- tetragonal Zr4NO (No. 109), -1% uniaxial strain along [001]: SCAN+rVV10 calculated Eg 0.0 eV
- orthorhombic Mn2Co3PtNi2 (No. 25): PBEsol+DMFT calculated Eg 0.0 eV
- monoclinic Ba2Pd2SeS3 (No. 6): HSE06 calculated Eg 1.5 eV
- cubic CdPd2Ag (No. 225): r2SCAN calculated density 10.92 g/cm³, average nearest-neighbor distance ⟨dNN⟩ 2.776 angstrom, a 6.411 angstrom, ⟨d⟩ from the Cd site to its 8 NNs 2.776 angstrom
- orthorhombic NiAu4Cu3 (No. 47): r2SCAN elastic Debye temperature θD 194.3 K
- C4Cl3CoO4Pb (R3), on the lattice of C4Cl3CoO4Ge: HSE06+D3 calculated Eg^dir 3.561 eV
- Pb3Si13 (R3m): r²SCAN+rVV10 electronic DOS in a window of about ±0.4 eV centered on the Fermi energy 0.129 states/eV per atom
- trigonal Ba2In3GaO8 (No. 143): revTPSS (remark: doubtful: it includes the strain energy of another functional's geometry) E_form -1.8 eV per atom
- hexagonal ScAuAl (No. 189): HSE12s calculated Eg 0.0 eV
- monoclinic SnPbGe3Si (No. 8), Cm order with 57% unlike pairs: SevenNet-0 (machine-learned potential) mean atomic volume 28 A^3/atom
- La2ZnIrO6 (P21/c): MACE-MPA-0 (machine-learned potential) mean atomic volume 13 A^3/atom
- orthorhombic Y3GaO6 (No. 36): PBEsol calculated Eg 3.7 eV; vs lab value: band gap = 5.49 eV (powder, UV-visible absorption)
- Cu2AlGaSSe3 (P1): rSCAN calculated Eg 1.1 eV
- tetragonal Am2O2BrCl (No. 99), +3% biaxial strain in the (100) plane: HSE06 net magnetic moment μ 2.0 μB/atom
- orthorhombic SrAuGe2 (No. 63), +2% biaxial strain in the (001) plane: LDA (VWN) calculated Eg 0.0 eV
- orthorhombic AgCuAuSn (No. 47): PBEsol mean atomic volume 17 A^3/atom